DFT results

| Compound | Symmetry | Case | Method | Remark | Result | experimental value |
|---|---|---|---|---|---|---|
| Ba2SrTeO6 | R-3 | - | r²SCAN | - | mean atomic volume 15.9 Å3/atom | - |
| orthorhombic Co2CuGe2 | Pmma | - | r²SCAN | - | maximum atomic magnetic moment μ_max 0.76 μ_B; μ_0M_s 0.16 T; Fermi-level spin polarization magnitude 0.00 %; magnetic energy difference ΔE = E_other − E_FM (lowest-energy other order) 8 meV per magnetic atom | - |
| MoAlB MAB phase | - | (010) surface plane | r²SCAN | - | work function φ 3.19 eV | - |
| tetragonal Zn2TeS | I-42d | (102) surface plane | r²SCAN | - | ionization potential 5.77 eV | - |
| monoclinic Zn3In2Te6 | C2 | (20-1) surface plane | r²SCAN+rVV10 | - | surface energy per unit area 0.43 J m⁻² | - |
| orthorhombic Sr3InP3 | Pnma | - | r²SCAN+rVV10 | - | theoretical density 4.08 g/cm³; energy relative to competing phases -29 meV atom⁻¹; atomization energy per atom 3.90 eV atom⁻¹ | density 4.06 g/cm³ (orthorhombic, X-ray density) |
| hexagonal Y2CTe | P63/mmc | - | r²SCAN | - | magnetization M 0.00 μB/atom | - |
| monoclinic SrCaTbBiO6 | P21 | - | r²SCAN+rVV10 | - | theoretical density 6.87 g/cm³; energy relative to competing phases 5 meV atom⁻¹ | - |
| orthorhombic cesium strontium chloride | Pnma | Cl vacancy (V_Cl) | the study of a defect in DD-RSH-CAM (with r²SCAN+rVV10's lattice and size correction) | - | DD-RSH-CAM acceptor transition level of the defect relative to the valence band maximum 7.80 eV; DD-RSH-CAM depth of the defect's deepest level from the nearer band edge 2.30 eV; DD-RSH-CAM donor ionisation energy E_CBM − E_D of the anion vacancy 2.30 eV | - |
| monoclinic Na4HgSe3 | Cc | - | HSE06 | - | calculated E_g^dir 2.13 eV | - |
| orthorhombic Cu2NiTeO6 | I212121 | - | r²SCAN+U | - | K_0 167 GPa | - |
| ilmenite-type magnesium metastannate | R-3 | - | derived from HSE06, and from the study of doping limits (r²SCAN, against HSE06's band edges) | - | separation of the n-type and p-type Fermi-level pinning energies 2.38 eV | - |
| CuBC4N4 | P-43m | - | an optimally tuned hybrid with spin-orbit coupling | - | calculated E_gap 5.86 eV | - |
| cubic Sr3B2N4 | Pm-3m | - | r²SCAN+rVV10 | - | K_0 80 GPa | - |
| LiGaGe-type lithium zinc antimonide | - | (10-10) surface plane | r²SCAN | perhaps lowered by a distortion | surface energy per unit area 0.50 J m⁻² | - |
| orthorhombic KNaSe | Pnma | - | DD-r²SCANH with spin-orbit coupling | - | calculated E_gap 4.16 eV | - |
| triclinic TlAg7Ga8O16 | P1 | - | r²SCANh | - | formation energy -1.38 eV atom⁻¹ | - |
| Ti3C2Sb | P63/mmc | - | PBEsol | - | G-modulus 101 GPa; E 253 GPa | - |
| tetragonal Hf2TiN3 | I4/mmm | O in an interstitial position (O_i) | r²SCAN | - | excess volume of the cell with one added O atom over the pristine cell 11.1 Å^3; difference in total cell magnetic moment (with minus without one interstitial O atom) 0.00 μ_B | - |
| orthorhombic Cu2GeSeS2 | Imm2 | - | derived from HSE06, and from the study of doping limits (r²SCAN+rVV10, against HSE06's band edges) | - | separation of the n-type and p-type Fermi-level pinning energies 1.33 eV | - |
| tetragonal Fe2Co5Ni5 | P4/mmm | - | r²SCAN | - | maximum atomic magnetic moment μ_max 3.08 μ_B; μ_0M_s 1.66 T; Fermi-level spin polarization magnitude 58 %; magnetic energy difference ΔE = E_other − E_FM (lowest-energy other order) 38 meV per magnetic atom | - |
| cubic FeZn6 | Fm-3m | - | r²SCAN | - | G-modulus 43 GPa; E 113 GPa | - |
| jacobsite (Mn ferrite) | - | - | r²SCAN+U+rVV10 | - | mean atomic volume 11.0 Å3/atom | volume 10.96 Å³/atom (diffraction) |
| rock salt barium monoxide | Fm-3m | - | r²SCAN+rVV10 | - | G-modulus 38 GPa; E 99 GPa | shear modulus 36.7 GPa (rock salt, 280 K, adiabatic, Hill average of single-crystal constants, ultrasonic pulse) |
| tetragonal Zr4PtCu | I422 | - | PBEsol | - | mean atomic volume 19.0 Å3/atom | - |
| monoclinic Ag2CdSnTeSe3 | Cm | temperature: 300, doping: 20 | scattering in proportion to the density of states in r²SCAN with spin-orbit coupling | - | S (p = 10²⁰ cm⁻³, T = 300 K, τ⁻¹ ∝ DOS) 30 μV K⁻¹ | - |
| tetragonal HgCd3Te4 | P-4m2 | - | r²SCAN+rVV10 | - | mean atomic volume 34.6 Å3/atom | - |
| monoclinic Pb2Cu(BO3)2 | P21/c | - | r²SCAN | the magnetic order is undecided | maximum atomic magnetic moment μ_max 0.67 μ_B; μ_0M_s 0.08 T; magnetic energy difference ΔE = E_other − E_FM (lowest-energy other order) 0.0 meV per magnetic atom | - |
| tetragonal SrMg24Zn4Ni3O32 | I4/mmm | (001) surface plane | r²SCAN+U | - | surface energy per unit area 0.87 J m⁻² | - |
| LaWBO6 | P21 | (001) surface | r²SCAN | - | ionization potential 8.93 eV | - |
| HfAsS | Immm | - | r²SCAN+rVV10 | - | magnetization M 0.00 μB/atom | - |
| trigonal PtAgBi2 | P-3m1 | - | r²SCAN | - | magnetization M 0.00 μB/atom | - |